Relaxed structures from a DFT study of Ca on Hf's site in HfS2 (P-3m1)

They can include metastable forms and reference structures, such as a clean host or a free molecule. Learned potentials proposed many of the starting structures, and made any amorphous part.

A periodic cell (CaHf17S36, charge -2), relaxed in DD-RSH-CAM:
54
Lattice="10.8913 0 0 5.4457 9.4321 0 0 0 11.7602" pbc="T T T"
Hf 3.6 0 0
Hf 9.095 3.117 0.001
Hf 3.653 6.32 0.003
Hf 10.899 6.292 0.027
Hf 12.748 9.431 0.001
S 3.647 2.103 1.447
S 5.451 5.225 1.448
S 9.081 5.241 1.426
S 12.71 5.238 1.426
S 10.895 8.387 1.427
S 7.253 2.104 1.451
S 10.896 2.263 1.48
S 7.41 8.303 1.482
S 14.387 8.307 1.485
S 1.816 1.049 4.447
S 5.448 1.047 4.442
S 9.076 1.05 4.446
S 3.629 4.194 4.442
S 7.264 4.192 4.443
S 5.446 7.337 4.448
S 10.893 4.195 4.453
S 9.08 7.336 4.454
S 12.705 7.335 4.452
Hf 3.633 0.003 5.88
Hf 7.262 0.001 5.879
Hf 10.891 0.002 5.88
Hf 1.818 3.145 5.88
Hf 5.445 3.145 5.873
Hf 9.077 3.144 5.881
Hf 3.631 6.287 5.88
Hf 7.261 6.286 5.879
Hf 10.894 6.288 5.887
S 3.635 2.099 7.31
S 7.258 2.098 7.308
S 10.893 2.097 7.313
S 5.446 5.236 7.309
S 9.075 5.238 7.317
S 12.711 5.238 7.318
S 7.262 8.384 7.31
S 10.892 8.387 7.316
S 14.522 8.383 7.312
S 5.452 1.045 10.334
S 1.961 1.128 10.275
S 8.935 1.13 10.279
S 3.635 4.196 10.336
S 7.265 4.193 10.334
S 10.893 4.209 10.311
S 5.448 7.167 10.279
S 9.094 7.328 10.309
S 12.697 7.33 10.312
Hf 5.451 3.14 11.733
Ca 0.005 -0.001 11.758
Hf 1.802 3.113 11.758
Hf 7.253 6.317 11.759

A periodic cell (CaHf17S36, charge -1, net moment 1 μB), relaxed in DD-RSH-CAM:
54
Lattice="10.8913 0 0 5.4457 9.4321 0 0 0 11.7602" pbc="T T T"
Hf 3.614 0.001 0.024
Ca 5.446 9.429 0.064
S 3.656 2.114 1.449
S 7.253 2.084 1.435
S 5.43 5.237 1.43
S 9.095 5.241 1.417
S 12.706 5.255 1.419
S 10.91 8.366 1.427
S 10.901 2.294 1.486
S 7.433 8.284 1.5
S 14.332 8.267 1.476
S 1.816 1.05 4.437
S 5.449 1.042 4.431
S 9.079 1.05 4.436
S 3.631 4.196 4.433
S 7.268 4.195 4.432
S 10.893 4.2 4.444
S 5.449 7.335 4.438
S 9.084 7.333 4.446
S 12.703 7.334 4.446
Hf 0.002 -0.001 5.872
Hf 3.632 0.002 5.871
Hf 7.264 0.001 5.872
Hf 1.817 3.145 5.87
Hf 5.449 3.142 5.861
Hf 9.079 3.145 5.872
Hf 3.631 6.289 5.874
Hf 7.265 6.288 5.874
Hf 10.894 6.287 5.887
S 3.635 2.1 7.3
S 7.261 2.099 7.302
S 10.894 2.095 7.306
S 5.448 5.234 7.301
S 9.075 5.236 7.315
S 12.714 5.235 7.314
S 7.264 8.386 7.307
S 10.894 8.39 7.311
S 14.524 8.384 7.307
S 1.962 1.121 10.292
S 5.436 1.057 10.312
S 8.95 1.119 10.273
S 3.645 4.178 10.299
S 7.259 4.195 10.319
S 10.907 4.195 10.29
S 5.456 7.191 10.283
S 9.089 7.349 10.3
S 12.685 7.328 10.272
Hf 7.279 0 11.717
Hf 5.46 3.149 11.741
Hf 9.09 3.118 11.745
Hf 3.642 6.3 11.703
Hf 10.888 6.281 11.743
Hf 1.813 3.132 11.756
Hf 7.264 6.304 11.757
